Simulation summary

Within r²SCAN+rVV10, the (11-20) surface of Sr3Ni3Ga4 (R3m) (10.3 Å film) (remark: doubtful: it includes the strain energy of another functional's geometry) is found to have a surface energy of 1.2 J m-2.
Within r2SCAN meta-GGA, Ti2GeN(11-20) (#166) (9.0 Å slab) is found to have an electronic density of states near the Fermi level (within about 0.2 eV) of 0.669 states/eV per atom.
CoAuK2O4(010) (#38) (6.6 Å slab) was studied in HSE06 hybrid DFT, where its average distance from each atom to its closest neighbor equals 2.036 angstrom, its film thickness (nucleus to nucleus) equals 4.385 angstrom and its minimum distance between any two atoms equals 1.818 angstrom.
Within DFT (PBEsol), a neutral Sn interstitial in Sn2SiGeO8 (C2) (24-atom cell, from the pure elements) is found to have an E_form of 0.6 eV.
ScGaAlN3 (Cmc21) was studied in HSE06 hybrid DFT, where its calculated largest energy gap near the Fermi level equals 4.222 eV and its calculated E_LUMO − E_HOMO equals 4.222 eV.
Ga3PtLa(100) (#107) (6.5 Å slab) was studied in HSE06 hybrid DFT, where its workfunction equals 4.0 eV.
Within HISS, YMg2Ge2 (#139) is found to have an electronic density of states near the Fermi level (within about 0.4 eV) of 0.347 states/eV per atom.
Within BEEF-vdW, the (100) surface of Ni7GaAs2 (I4/mmm) (3.6 Å film) (remark: doubtful: it includes the strain energy of another functional's geometry) is found to have a surface energy of 1.5 J m-2.
BaO6Br2 (#15) was studied in MACE-MPA-0 (machine-learned potential), where its formation enthalpy equals -0.9 eV atom⁻¹. Experiment gives it a formation enthalpy of -752.7 kJ/mol (compiled standard thermochemical table).
Within SevenNet-0 (machine-learned potential), C on the P site (C_P) (site 2 of 2) in Al3P2As (#4) (site fraction 1/16) is found to have a substitutional energy of 2.3 eV.
Te substituting for Se (site 2 of 3) in Pb7S4Se3 (P1) (1 in 6) was studied in HISS+SOC, where its calculated largest energy gap near the Fermi level equals 0.235 eV and its calculated E_LUMO − E_HOMO equals 0.235 eV.
The (11-20) surface of Hf3TiP4 (P3m1) (7.2 Å film) was studied in r²SCAN+SOC, where its electronic density of states near the Fermi level (within about 0.2 eV) equals 0.558 states/eV per atom.